IrK3LiO4 (space group C2/c) | DFT (r2SCAN) | max. atomic moment: 1.18 μ_B | spontaneous magnetization: 0.00 T | magnetic energy difference ΔE = E_other − EFM (lowest-energy other order): -5 meV per magnetic atom
barium uranate(IV) (space group Imma) | DFT (r2SCAN) | max. atomic moment: 1.65 μ_B | spontaneous magnetization: 0.27 T | magnetic energy difference ΔE = E_other − EFM (lowest-energy other order): 2 meV per magnetic atom
V5O12 (space group Imm2) | r2SCAN+U | max. atomic moment: 0.78 μ_B | spontaneous magnetization: 0.00 T | magnetic energy difference ΔE = E_other − EFM (lowest-energy other order): -27 meV per magnetic atom
ferrous oxide (space group P-4m2) | r2SCAN+U | max. atomic moment: 3.45 μ_B | spontaneous magnetization: 0.00 T | magnetic energy difference ΔE = E_other − EFM (lowest-energy other order): -81 meV per magnetic atom [observed: FeO (Fm-3m): ordered moment = 4.03 μB (for Fe, for the composition Fe₀.₉₉O, at 8 K, by neutron diffraction, on a powder)]